Calculated properties

Sn3Se3S2Te (P1, no. 1) / rVV10 (remark: without LO-TO splitting) / ω_max(Γ) 263 cm-1
copper silver sulfide (P6_3/mmc, no. 194) / SCAN / density of states within about 0.2 eV of the Fermi energy 0.039 states/eV per atom
B5N3P2 (Imm2, no. 44) / PET-OMAD-S (machine-learned potential) / formation energy per atom -0.62 eV/atom
BaCo2GeP (I4mm, no. 107) / r²SCAN / (ρλ)_c 37.28 10⁻¹⁶ Ω m²
ReIn (P6/mmm, no. 191) / PBEsol / V/N 20.1 Å3/atom
TiNb2Al2 (P4/mbm, no. 127) / mBEEF / formation energy per atom -0.29 eV/atom
KHg2InSe4 (I222, no. 23) / GW (G0W0@HSE06) / calculated lowest direct bandgap 2.969 eV
TiCu2 (P6/mmm) / r²SCAN / density of states within about 0.2 eV of the Fermi energy 0.652 states/eV per atom / average Fermi velocity 4.335 10⁵ m/s / free-carrier plasma energy averaged over all directions 5.203 eV / Drude ħω_p (ab-plane component) 4.626 eV / unscreened plasma frequency along c 6.197 eV / direction-averaged ρλ 8.690 10⁻¹⁶ Ω m²
ScHfN (P-6m2, no. 187) / PET-OMat-S (machine-learned potential) / second-order elastic constant C44 37.53 GPa / Poisson's ratio (Voigt–Reuss–Hill average) 0.273 / longitudinal acoustic velocity (polycrystalline average) 5.059 km s⁻¹ / transverse wave speed cT in a polycrystalline solid 2.825 km s⁻¹ / Debye characteristic temperature from elastic data 374.4 K
HfZr2S2Se4 (P3m1) / r2SCAN+D3(BJ) / V/N 24.5 Å3/atom
Ni3PtAl4 (Pmmm, no. 47) / HSE06 / formation energy per atom -0.81 eV/atom
Ga3BP4 (P-4m2, no. 115), biaxially strained by +0.75% in the (001) plane / MACE-MPA-0+D3(BJ) (machine-learned potential) / V/N 17.8 Å3/atom
SiGe (R-3m, no. 166), biaxially strained by +3% in the (11-20) plane / PBEsol / V/N 22.4 Å3/atom
Rb2NaLiS2 (P-4m2, no. 115) / PBEsol (remark: without LO-TO splitting) / ω_max(Γ) 306 cm-1
Ba2GaAl (R3m) / PBEsol / calculated band gap 0.00 eV
Al4P2AsSb (Amm2, no. 38), biaxially strained by +0.75% in the (001) plane / r²SCAN / V/N 23.3 Å3/atom
B2 ruthenium monoaluminide / r²SCAN / V/N 13.3 Å3/atom; vs measured: volume 13.39 Å³/atom (diffraction)
MgCd2HgS2Se2 (Pm, no. 6) / mBEEF / formation energy per atom -0.78 eV/atom
SnSi6C (P3m1, no. 156) / PBEsol (remark: without LO-TO splitting) / ω_max(Γ) 580 cm-1
KInCl3 (R3, no. 146) / MACE-MPA-0 (machine-learned potential) / bulk modulus K 16 GPa
NaLiSe (F-43m, no. 216) / PET-OMat-S (machine-learned potential) / longitudinal acoustic velocity (polycrystalline average) 3.928 km s⁻¹ / transverse wave speed cT in a polycrystalline solid 1.954 km s⁻¹ / Debye characteristic temperature from elastic data 230.3 K
VCrPt4 (Pmmm, no. 47) / HISS (remark: doubtful) / V/N 15.1 Å3/atom
NaF3 (R-3m) / r²SCAN / conduction-band effective mass 2.92 m₀
titanium trialuminide (Pmmm, no. 47) / PBEsol / V/N 16.0 Å3/atom
lanthanum oxide bromide (P4/nmm, no. 129) / r²SCAN / formation energy per atom -3.40 eV/atom
ScAu2Ga (Fm-3m, no. 225) / PET-OMAD-S (machine-learned potential) / V/N 17.3 Å3/atom
SiSn (Cm), at 6 GPa / r2SCAN+SOC / V/N 24.8 Å3/atom
copper gallium selenide (P3m1, no. 156) / PET-MAD-S 1.6 (machine-learned potential) (remark: without LO-TO splitting) / ω_max(Γ) 280 cm-1; vs measured: CuGaSe2 (chalcopyrite, I-42d): highest zone-centre phonon 273 cm⁻¹ (single crystal, E mode, Raman)
RbCdAs (P4/nmm, no. 129), constrained to the KCdAs lattice / GW (G0W0@HSE06) / calculated band gap 1.21 eV
SrMgPt2Ga4 (Amm2, no. 38) / PBEsol / bulk modulus K 80 GPa
NbCrN (P4/nmm, no. 129), +1.5% [100]/[001] shear strain / LAK / density of states within about 0.2 eV of the Fermi energy 0.366 states/eV per atom
CaAl2Te4 (P4/nbm, no. 125), biaxially strained by -0.5% in the (001) plane / r²SCAN / a-axis length 8.119 Å / c-axis lattice parameter 6.745 Å / volumetric mass density 4.515 g/cc / average nearest-neighbor distance ⟨dNN⟩ 2.739 Å / shortest Al nearest-neighbour distance 2.620 Å / maximum distance from Al to its first-shell neighbors 2.647 Å